Ag$_{3}$BO$_{3}$-I; HSE06 hybrid DFT; cell volume per atom: 14.5 Å³/atom [experimental value: volume = 13.59 Å³/atom (diffraction)]
LiCa3Ni8O16 (Pm); r2SCAN meta-GGA; formation energy from the elements: -1.61 eV per atom
MgVO3 (Pnma); derived from displacements and Berry phases for the dielectric response (r2SCAN+U); mean wavenumber of the polar vibrational modes: 23 cm⁻¹
TiNiH$_{3}$ (Cmcm, no. 63); r2SCAN meta-GGA; net magnetic moment μ: 0.00 μ_B/atom